[RPBE] MoCrTe6 in Fm-3m, No. 225: net spin moment = 0.26 μ_B/atom
[DFT (LDA)] MnCoIn2 in Fm-3m, No. 225, at 3 GPa: net spin moment = 1.04 μ_B/atom
[DFT-PBE] cubic perovskite barium ruthenate: net spin moment = 0.42 μ_B/atom; vs measured: saturation moment per atom 0.16 μB (3C cubic perovskite)
[DFT-PBE] Ti2MnFe in P4/mmm, No. 123, +0.75% biaxial strain in the (001) plane: net spin moment = 0.14 μ_B/atom
[DFT-PBEsol] TaNbCo4 in F-43m, No. 216: net spin moment = 0.18 μ_B/atom
[PBE+D3(BJ)] VSn3S8 in P2/m, No. 10, -1.5% uniaxial strain along [100]: net spin moment = 0.06 μ_B/atom
[DFT-PBE] L12 Fe3Ni in Pm-3m, No. 221: net spin moment = 2.11 μ_B/atom
[RPBE] Ru2FeSi in Fm-3m, on the lattice of Ru2GeSi: net spin moment = 0.99 μ_B/atom